Computed values

When trigonal Na2TeF6 (P-31m, no. 162) (33% unlike-species pairs, P-31m ordering) is calculated with PET-MAD-S 1.6+D3(BJ) (machine-learned potential), the volume is 12.4 Å³/atom.
When orthorhombic SrBa3O4 (Amm2, no. 38) is calculated with DFT (PBEsol), the volume is 25.3 Å³/atom.
We ran PET-MAD-S 1.6 (machine-learned potential) on Sr2MgPd4Sb3 (P-4m2) (+3.6% biaxial strain in the (100) plane) and found that its volume is 23.6 Å³/atom.
We ran DFT (r2SCAN) on tetragonal Zn5NiTi (P4/mmm, no. 123) (biaxial ε∥ = +1.6%, (001) plane) and found that its volume is 14.6 Å³/atom.
We ran DFT (r2SCAN) on full-Heusler GaCo2Zr (Fm-3m, no. 225) (biaxial ε∥ = +2%, (001) plane) and found that its volume is 14.0 Å³/atom.
We ran hybrid DFT (HSE06) on tetragonal SnAu6Pd (I4/mmm, no. 139) and found that its volume is 17.6 Å³/atom.
When monoclinic Ni5CuAg2Ru4 (Cm, no. 8) (22% unlike-species pairs, Cm ordering) is calculated with PET-OMat-S (machine-learned potential), the volume is 13.2 Å³/atom.
When 2H-NiSrO3 (biaxial ε∥ = +2.4%, (11-20) plane) is calculated with hybrid DFT (HSE06), the volume is 12.3 Å³/atom.
When tetragonal Ag5HfMg4 (P4/mmm, no. 123) is calculated with DFT (PBEsol), the volume is 17.9 Å³/atom.
When AlB2-type MoB2 (biaxial ε∥ = +1.5%, (11-20) plane) is calculated with DFT (PBEsol), the volume is 8.8 Å³/atom. In the lab, unstrained MoB2 (P6/mmm) shows a volume of 8.27 Å³/atom (diffraction).
When WAs (Pnma) (+1% biaxial strain in the (001) plane) is calculated with DFT (PBEsol), the volume is 16.2 Å³/atom.
We ran DFT (r2SCAN) on tetragonal Ir2ScHf (P4_2/mmc, no. 131) (uniaxial strain ε = +3.6% along [100]) and found that its volume is 17.1 Å³/atom.